DFT results

crystal, symmetry, functional, remark, result, experimental value
Cs2MgH4, I4/mmm, revTPSS, -, volume 19 Å³ per atom, Cs2MgH4 (Pnma): volume = 23.59 Å³/atom (diffraction)
Cs2AuScH6, Cm, r²SCAN, without LO-TO splitting, top optical phonon 1969 cm⁻¹, -